{"formula": "trigonal HgZn₅Se₄Te₂", "sg": "P31m, trigonal", "xc": "DFT-r2SCAN", "cell volume per atom [Å³ per atom]": 25.7}
{"formula": "tetragonal Co₃Pt", "sg": "I4/mmm, tetragonal", "case": "uniaxial [001] strain of -3%", "xc": "MACE-MPA-0 (machine-learned potential)", "cell volume per atom [Å³ per atom]": 12.2}
{"formula": "monoclinic Ti₄PtS₁₀", "sg": "C2/m, monoclinic", "case": "biaxially strained by +1% in the (001) plane", "xc": "rev-vdW-DF2", "cell volume per atom [Å³ per atom]": 19.1}
{"formula": "Pt2Pd3Ni3", "sg": "Pmmm", "xc": "DFT-HSE06", "remark": "doubtful", "cell volume per atom [Å³ per atom]": 14.0}
{"formula": "AlB2", "sg": "P6/mmm", "case": "-2% uniaxial strain along [1-100]", "xc": "DFT-PBEsol", "cell volume per atom [Å³ per atom]": 8.3}
{"formula": "monoclinic SeOCl₂", "sg": "P2₁/m, monoclinic", "case": "at a pressure of 1 GPa", "xc": "rev-vdW-DF2", "cell volume per atom [Å³ per atom]": 22.2}
{"formula": "stannite Cu₂CdGeSe₄", "case": "biaxially strained by +1% in the (001) plane", "xc": "DFT-PBEsol", "cell volume per atom [Å³ per atom]": 22.8}
{"formula": "tetragonal HfPd₈", "sg": "I4/mmm, tetragonal", "case": "uniaxial [001] strain of +2%", "xc": "GFN1-xTB (tight binding)", "cell volume per atom [Å³ per atom]": 16.7}
{"formula": "hexagonal PdSe", "sg": "P6₃/mmc, hexagonal", "measured": "PdSe (P42/mbc): volume = 19.50 Å³/atom (153 K, diffraction)", "xc": "SCAN", "cell volume per atom [Å³ per atom]": 18.3}
{"formula": "rhombohedral Na₃LuCl₆", "sg": "R3, rhombohedral", "xc": "PBEsol+SOC", "cell volume per atom [Å³ per atom]": 25.3}
{"formula": "monoclinic Bi₂RuTiO₆", "sg": "C2/m, monoclinic", "xc": "DFT-PBEsol", "cell volume per atom [Å³ per atom]": 12.3}
{"formula": "Ti2Ag3", "sg": "I4/mmm", "case": "at 10 GPa", "xc": "DFT-r2SCAN", "cell volume per atom [Å³ per atom]": 16.0}
{"formula": "Pt7Co4", "sg": "P-1", "xc": "EAM (force field)", "cell volume per atom [Å³ per atom]": 13.5}
{"formula": "tetragonal Li₈Cu", "sg": "I4/mmm, tetragonal", "case": "biaxially strained by +2% in the (100) plane", "xc": "PET-OMat-S (machine-learned potential)", "cell volume per atom [Å³ per atom]": 17.9}
{"formula": "NbMnPd6", "sg": "P4/mmm", "xc": "MACE-MPA-0 (machine-learned potential)", "cell volume per atom [Å³ per atom]": 15.5}
{"formula": "tetragonal BaMgIn₃", "sg": "I4̄m2, tetragonal", "case": "uniaxial [100] strain of -1.5%", "xc": "BEEF-vdW", "cell volume per atom [Å³ per atom]": 30.7}